First-principles data

We ran HSE06 on rhombohedral TaV₅C₃ (space group #146) and found that its calculated bandgap energy is 0.00 eV.
We ran HSE06 on rhombohedral Cd₃Hg₂Zn₂S₇ (space group #160) and found that its calculated bandgap energy is 1.43 eV.
When ilmenite zinc metastannate (-3% biaxial strain in the (0001) plane) is calculated with DD-r2SCANH, the calculated bandgap energy is 4.70 eV. In the lab, unstrained ZnSnO3 (R-3) shows a band gap of 3.7 eV (powder, optical absorption).
We ran LDA on orthorhombic Ca₂CdSe₃ (space group #71) and found that its calculated bandgap energy is 0.20 eV.
When monoclinic InAl₂N₂P (space group #8) is calculated with PBEsol, the calculated bandgap energy is 0.00 eV.
We ran LDA on monoclinic Hf₂PtSe₃STe₂ (space group #8) (remark: doubtful: the gap is so narrow that the bands may be crossed or inverted) and found that its calculated bandgap energy is 0.10 eV.
We ran rev-vdW-DF2 on triclinic calcium pyrovanadate (Ca₂V₂O₇) (space group #2) (-1.5% uniaxial strain along [010]) and found that its calculated bandgap energy is 2.82 eV. In experiments on unstrained Ca2V2O7 (P-1), the band gap is 2.67 eV (powder, UV-visible absorption edge).
We ran mTASK on GaAl2N3 (space group I4/mmm) (-0.8% biaxial strain in the (001) plane) and found that its calculated bandgap energy is 4.18 eV. When GaAl2N3 (alloy, P63mc) is measured, the band gap is 4.87 eV (film, optical transmittance and reflectance).
We ran r2SCANh on tetragonal K₂MgCdSb₂ (space group #115) and found that its calculated bandgap energy is 1.27 eV.
When orthorhombic HfTaNi₄Si₄ (space group #65) (at 5 GPa) is calculated with r2SCAN+rVV10, the calculated bandgap energy is 0.00 eV.
We ran PBEsol on Cu3NbSe3Te (space group R3m) and found that its calculated bandgap energy is 1.13 eV.
We ran PBEsol0+SOC on rhombohedral Pb₃SnS₄ (space group #166) (at 6 GPa) (remark: doubtful: the k-mesh, or the interpolation on it, may be too coarse) and found that its calculated bandgap energy is 0.84 eV.
We ran r2SCANh on Al6Ge5 (space group R-3c) and found that its calculated bandgap energy is 1.05 eV.
When tetragonal KGaSnS₄ (space group #82) (-0.75% biaxial strain in the (001) plane) is calculated with CAM-B3LYP, the calculated bandgap energy is 6.27 eV. Experiment gives unstrained KGaSnS4 (cubic, Pa-3) a band gap of 2.1 eV.
When rhombohedral GaAlPAs (space group #160) is calculated with AM05, the calculated bandgap energy is 1.30 eV.
We ran r2SCANh on BeO (space group Pm-3n) and found that its calculated bandgap energy is 6.69 eV. In the lab, BeO (P63mc) shows a band gap of 10.6 eV.
We ran HISS+SOC on hexagonal Ti₃AuN₂ (space group #194) and found that its calculated bandgap energy is 0.00 eV.
We ran HSE06 on Tl2Te (space group C2/m) (on the lattice of In2Te) and found that its calculated bandgap energy is 0.00 eV.
We ran HSE06 on ZrAuCuZn (space group F-43m) and found that its calculated bandgap energy is 0.00 eV.
We ran r2SCAN0 on LaTaO4 (space group I41/amd) and found that its calculated bandgap energy is 7.10 eV.
When NbTa3CN3 (space group P3m1) is calculated with HSE06, the calculated bandgap energy is 0.00 eV.
We ran HSE06 on MnTe2 (space group P-3m1) and found that its calculated bandgap energy is 0.00 eV.
We ran LDA on orthorhombic Zr₂Pt (space group #71) and found that its calculated bandgap energy is 0.00 eV.
We ran PBEsol+DMFT on tetragonal MoSiSb (space group #107) and found that its calculated bandgap energy is 0.00 eV.
When hexagonal Pd₃Ag₃Sn₂ (space group #187) is calculated with HSE06, the calculated bandgap energy is 0.00 eV.
When orthorhombic In₂AlAs₂N (space group #44) is calculated with r²SCAN, the calculated bandgap energy is 0.00 eV.
We ran HISS+SOC on Mg3Hf2ZrO9 (space group Cmmm) and found that its calculated bandgap energy is 3.27 eV.
When tetragonal CdGeSe₂ (space group #123) is calculated with HSE06, the calculated bandgap energy is 0.00 eV.
We ran LDA on rutile germania (+1% biaxial strain in the (110) plane) and found that its calculated bandgap energy is 1.02 eV. In the lab, unstrained GeO2 (rutile, P42/mnm) shows a band gap of 4.6 eV.
We ran QSGW on trigonal Li₂SnN₂ (space group #164) and found that its calculated bandgap energy is 3.77 eV.
We ran LDA on CuAgBr2Cl2 (space group C2) (remark: not the ground state) and found that its calculated bandgap energy is 0.00 eV.
We ran HSE06 on monoclinic CsRb₂InBrCl₃ (space group #6) and found that its calculated bandgap energy is 4.34 eV.